Q: What does PBE0@PBE give for trigonal Al$_{4}$TeSe$_{2}$S [P3m1] (in the Ga$_{4}$TeSe$_{2}$S lattice)?
A: The calculated lowest direct bandgap is 2.836 eV.

Task: estimate the PET-MAD-S 1.6 (machine-learned potential) result for NiAgCu2 [I-4m2] (+2.4% uniaxial strain along [110]).
Answer: energy difference ΔE with respect to the unstrained lattice 2.917 meV/atom and axial stress under uniaxial loading (tensile positive) 3.011 GPa

Q: What does DFT-PBE give for cubic InN [F$\bar{4}$3m] (+1% (111) biaxial strain) (remark: without LO-TO splitting)?
A: The ω$_{max}$(Γ) is 430 cm⁻¹.
When InN (F-43m) is measured, the highest zone-centre phonon is 457 cm⁻¹ (film, Raman scattering).

Q: What does EAM (force field) give for Al2AgCu [P-6m2] (remark: doubtful: it relaxed to a cell whose proportions differ from the given one's by over 8%)?
A: The frequency of the lowest Γ-point optical mode (negative values denote imaginary frequencies) is 55.58 cm⁻¹.

Task: estimate the DFT-PBE result for orthorhombic MnCo$_{3}$ [Cmmm].
Answer: theoretical density 8.482 g/cm³, ⟨d$_{NN}$⟩ 2.443 angstrom, length of lattice vector a 2.777 angstrom, unit-cell edge length b 4.052 angstrom, c 8.064 angstrom and mean Co-site bond distance (CN = 8) 2.451 angstrom

Task: estimate the DFT-r2SCAN result for an isolated sheet of TlGaSSe.
Answer: calculated energy band gap 0.93 eV

Task: estimate the DFT-PBEsol result for monoclinic PdNi$_{3}$Si$_{4}$ [Pm] (-1.2% axial strain in the [001] direction).
Answer: length of lattice vector a 5.244 angstrom, unit-cell edge length b 3.382 angstrom, c 5.625 angstrom, theoretical density 6.573 g/cm³, ⟨d$_{NN}$⟩ 2.293 angstrom and smallest first-neighbour distance of palladium 2.356 angstrom

Task: estimate the DFT-PBE result for orthorhombic ScTaO$_{4}$ [Cmc2$_{1}$].
Answer: atomic volume 13.1 A^3/atom

Q: What does PET-OMat-S+D3(BJ) (machine-learned potential) give for rhombohedral ordered InSe$_{0.5}$S$_{0.5}$ [R3m]?
A: The E$_{f}$ is -0.54 eV atom⁻¹.

Task: estimate the DFT (LDA) result for rhombohedral Y$_{2}$ScAlN$_{4}$ [R$\bar{3}$m] (+1.5% (10$\bar{1}$0) biaxial strain).
Answer: energy difference ΔE with respect to the unstrained lattice 6.231 meV/atom and average in-plane normal stress (+ tensile, − compressive) 5.528 GPa

Task: estimate the GW (G0W0 from PBE) result for trigonal YScGaN$_{3}$ [P3m1] (-2.4% (0001) biaxial strain).
Answer: calculated energy band gap 1.40 eV

Q: What does PBE+rVV10L give for rock-salt InAs [Fm-3m]?
A: The density of states N(E) averaged over approximately E$_{F}$ ± 0.2 eV is 0.591 states/eV per atom, the average electron speed at the Fermi level is 8.072 10⁵ m/s, the polycrystalline shear modulus in the Voigt-Reuss-Hill approximation is 26.34 GPa, the Young's modulus (Voigt–Reuss–Hill average) is 69.68 GPa, the stiffness matrix element C11 is 140.0 GPa and the stiffness matrix element C12 is 28.25 GPa.
Experimentally, InAs (F-43m) has a shear modulus of 29.5 GPa (isotropic average of measured elastic constants) and a Young's modulus of 76 GPa (polycrystal).

Q: What does r²SCAN+rVV10 give for trigonal ordered In$_{0.5}$Ga$_{0.5}$N [P3m1]?
A: The frequency of the lowest Γ-point optical mode (negative values denote imaginary frequencies) is 108.1 cm⁻¹.

Q: What does PBE+U give for BaEu2Ir4Si16 [I4/mmm]?
A: The atomic volume is 18.4 A^3/atom.

Q: What does PET-MAD-S 1.6 (machine-learned potential) give for ScInN2 [C2/m] (+2.4% uniaxial strain along [001])?
A: The atomic volume is 12.1 A^3/atom.

Task: estimate the DFT-PBE result for trigonal Cr$_{10}$BGe$_{6}$ [P$\bar{3}$1m].
Answer: atomic volume 12.6 A^3/atom

Q: What does PET-MAD-S 1.6 (machine-learned potential) give for Cu3Au-type Pt$_{3}$Sn?
A: The E$_{f}$ is -0.39 eV atom⁻¹.
When it is measured, the formation enthalpy is -200.8 kJ/mol (298 K, direct calorimetry).

Q: What does SevenNet-0 (machine-learned potential) give for trigonal Cr$_{2}$WTa$_{3}$C$_{6}$ [P3]?
A: The polycrystalline shear modulus in the Voigt-Reuss-Hill approximation is 36.25 GPa, the Young's modulus (Voigt–Reuss–Hill average) is 103.5 GPa, the stiffness matrix element C11 is 267.5 GPa, the stiffness matrix element C12 is 231.0 GPa, the stiffness matrix element C13 is 194.7 GPa and the stiffness matrix element C33 is 390.1 GPa.

Task: estimate the DFT-r2SCAN result for rutile NiF2 [P42/mnm] (remark: not the ground state).
Answer: largest local spin magnetic moment μ$_{spin}$ 1.799 Bohr magnetons
When it is measured, the ordered moment is 2 μB (tetragonal, for Ni, 23 K).

Task: estimate the DFT-PBE result for orthorhombic Mg$_{14}$SiBi [Amm2] (+1.5% biaxial strain parallel to (001), zero out-of-plane strain).
Answer: density of states N(E) averaged over approximately E$_{F}$ ± 0.4 eV 0.435 states/eV per atom, energy difference ΔE with respect to the unstrained lattice 2.791 meV/atom and average in-plane normal stress (+ tensile, − compressive) 1.298 GPa

Q: What does PBEsol+D3(BJ) give for tetragonal RbAgS [P4/nmm] (remark: without LO-TO splitting)?
A: The ω$_{max}$(Γ) is 243 cm⁻¹.

Q: What does DFT-r2SCAN give for monoclinic Sn$_{2}$PbSi$_{5}$ [Pm] (remark: doubtful)?
A: The density of states N(E) averaged over approximately E$_{F}$ ± 0.2 eV is 0.015 states/eV per atom.

Q: What does DFT-PBEsol give for ZrRh [Pm-3m] (remark: without LO-TO splitting)?
A: The ω$_{max}$(Γ) is 164 cm⁻¹.

Q: What does DFT-r2SCAN give for ScTaAlAs [Pmmn]?
A: The theoretical density is 7.070 g/cm³, the ⟨d$_{NN}$⟩ is 2.629 angstrom, the length of lattice vector a is 3.466 angstrom, the unit-cell edge length b is 5.360 angstrom, the c is 8.288 angstrom and the mean Al-site bond distance (CN = 6) is 2.744 angstrom.